First-principles data

formula  symmetry  case  functional  remark  result  expt.
Pnma Ir2Si(010)/P-4m2 InGaSb2(100) [zincblende (110)] interface  -  -  r2SCAN+rVV10 with HSE06 band edges  this method failed a lab check: a barrier's change between two metals on one substrate  n-type Schottky barrier height -0.336 eV; p-type Schottky barrier height 0.449 eV  -
Pm-3m HoMg(110)/Pnnm RuAs2(010) interface  -  -  r2SCAN+rVV10 with HSE06 band edges  this method failed a lab check: a barrier's change between two metals on one substrate; 4f levels left out  n-type Schottky barrier height 0.0682 eV; p-type Schottky barrier height 0.930 eV  -
P6_3/mmc Re(0001)/Fm-3m ZrO2(111)  -  -  r2SCAN+rVV10  -  shortest nearest-neighbour distance across the interface 2.22 angstrom; interfacial dipole energy 0.963 eV  -
R-3m RbSmO2(0001)/F-43m BP(111)B, lattice match 2  -  -  r2SCAN+rVV10  -  shortest nearest-neighbour distance across the interface 3.51 angstrom  -
Pm-3m BaZrO3(100)/F-43m AlAs(110) junction  -  -  r2SCAN+rVV10 with HSE06 band edges  -  barrier height for holes going from BaZrO3 to AlAs -2.43 eV; barrier height for electrons going from AlAs to BaZrO3 0.272 eV  -
TiRu  P-6m2  no spin  r2SCAN meta-GGA  -  ΔE_f 0.0 eV/atom  TiRu (Pm-3m): formation enthalpy = -154 kJ/mol (by calorimetry)
Mo0.25W0.75Te2/ZrSe2 vdW heterojunction  -  -  r2SCAN+rVV10  unreliable, as it has next to no gap  binding energy E_b 15.8 meV Å⁻²; vertical distance between the layers 3.62 angstrom; interface dipole potential step -0.222 eV  -
interface between Ta3Ti and amorphous ZrO2  -  -  r2SCAN meta-GGA  a learned potential made the glass; this method failed a lab check: effective work function on HfO₂  effective work function 3.83 eV  -
YOBr on SnSe2  -  -  r2SCAN+rVV10 with HSE06 band edges  this method failed a lab check: barrier for holes  barrier height for holes going from SnSe2 to YOBr 1.53 eV  -
P6_3/mmc Ti2GaC(10-10)/Fm-3m Cu(110), lattice match 4  -  -  r2SCAN+rVV10  -  work of separation (WoS) 2.09 J/m^2; shortest nearest-neighbour distance across the interface 2.24 angstrom; contact potential -0.497 eV  -
P6_3mc GaN(11-20)/Pm-3m K3OI(100) junction  -  -  r2SCAN+rVV10 with HSE06 band edges  -  barrier height for holes going from GaN to K3OI 0.626 eV; barrier height for electrons going from K3OI to GaN 1.47 eV  -
P6_3/mmc MnBi(10-10)/Fm-3m KI(110)  -  -  r2SCAN+rVV10  this method failed a lab check: work of separation  work of separation (WoS) 0.242 J/m^2  -